First-principles data

Task: estimate the WC result for CdZnSeTe in R3m.
Answer: volume 28.5 Å³/atom

Task: estimate the MACE-MPA-0 (machine-learned potential) result for ordered Sc₀.₅Ga₀.₅N in Pmmn.
Answer: volume 10.6 Å³/atom

Task: estimate the DFT-PBEsol result for Zr₂TiNb₃ in P-6m2.
Answer: volume 18.8 Å³/atom

Task: estimate the SevenNet-0 (machine-learned potential) result for Te₂GeO₆ in P2₁/c.
Answer: volume 15.6 Å³/atom
As measured, it has a volume of 14.81 Å³/atom (293 K, diffraction).

Task: estimate the DFT-r2SCAN result for ordered LiAl₀.₅Ga₀.₅O₂ in Pc.
Answer: volume 10.4 Å³/atom

Task: estimate the DFT-PBE result for YFe₂B₂ in I4/mmm.
Answer: volume 12.3 Å³/atom

Q: What does DFT-r2SCAN give for Ta3Nb5 in Pmmm?
A: The volume is 18.0 Å³/atom.

Task: estimate the PET-MAD-S 1.6 (machine-learned potential) result for TaRe2 in I4/mmm.
Answer: volume 15.7 Å³/atom